rev-vdW-DF2 predicts that HfTiO4 (C2/m) (remark: doubtful: it includes the strain energy of another functional's geometry) has an E_form of -3.5 eV/atom. Experiment gives HfTiO4 (orthorhombic alpha-PbO2 type, disordered, Pbcn) a formation enthalpy of -2034 kJ/mol (powder, 298 K, oxide-melt solution calorimetry with tabulated oxide enthalpies).

GGA-PBEsol predicts that AgInTe2 (P-4m2) has a lattice constant a of 4.521 Å, a c-axis lattice parameter of 6.460 Å, a density of 6.010 g/cm³, a mean nearest-neighbour distance of 2.757 Å and an average distance d_avg from Te to the 4 nearest atoms of 2.779 Å. Experimentally, AgInTe2 (chalcopyrite, I-42d) has a density of 6.12 g/cm³ (X-ray).

HSE06@PBE predicts that the (001) facet of lithium gallate (P4_12_12) (film thickness 6.4 Å) has an ionization potential of 7.7 eV.

SevenNet-l3i5+D3(BJ) (machine-learned potential) gives a neutral vacancy on the O sublattice (VO) (next to 3 Al and 1 Cu) in aluminum copper indium oxide AlCu2InO4 (P-3m1) (32-atom cell, μi = μi(pure element)) an E_f of 5.5 eV.

GGA-PBE predicts that the indium gallium aluminum arsenide In2GaAlAs4 (Pm) has an average As nearest-neighbor distance of 2.515 Å.

PBE+D3(BJ) gives In-site Pb (PbIn) (site 4 of 4) in In2GaP2As (P3m1) (1 of 12 replaced) (remark: doubtful: it includes the strain energy of another functional's geometry) a substitution energy E_sub of 1.5 eV.

GGA-PBEsol predicts that the (0001) facet of rubidium molybdenum telluride RbMo3Te3 (P6_3/m) (film thickness 4.6 Å) has an EA of 4.3 eV.

r²SCAN gives Bi substituting for Sn in Si4Ge3Sn (R3m) (1 in 4) (remark: doubtful: it includes the strain energy of another functional's geometry) a substitution energy E_sub of 1.2 eV.

PBE+D3(BJ) predicts that ordered Mg0.2Cd0.8Se (I-4m2) has a calculated minimum direct band gap of 1.082 eV.

DFT-LDA gives the (100) surface of MoGeSi (I4mm) (4.9 Å film) (remark: doubtful: it includes the strain energy of another functional's geometry) a surface energy γ of 2.4 J/m².

GGA-PBE predicts that the (11-20) facet of ordered Sn0.25Si0.75 (R3m) (6.1-Å-thick slab passivated with hydrogen) has a calculated minimum direct band gap of 1.467 eV.

GGA-PBE predicts that As-site Te (TeAs) in ordered AlAs0.5Sb0.5 (P3m1) (1 of 9 replaced) has a lattice constant a of 4.264 Å, a c-axis lattice parameter of 6.925 Å, an average distance from the impurity site to the 4 nearest atoms of 2.785 Å and a ΔV/V (per-atom volumes) of 2.009 %.

r²SCAN gives a neutral vacancy on the Ca sublattice (VCa) in calcium palladium oxide CaPd3O4 (Pm-3n) (32 atoms/cell) a mean outward NN displacement Δr around the defect of 0.108 Å and a maximum host-atom displacement of 0.108 Å.

GGA-PBEsol predicts that SnSi2HfO8 (Pmmm) has an E_form of -2.5 eV/atom.

GGA-PBE gives the (110) facet of NaCl-type cesium iodide (film thickness 11.1 Å) an ionization potential of 5.2 eV. Experiment gives CsI (Pm-3m) an ionisation energy of 6.45 eV (photoelectric threshold).

GGA-PBEsol predicts that the (11-20) facet of yttrium orthoaluminate (R-3c) (film thickness 5.3 Å) has an EA of 2.3 eV.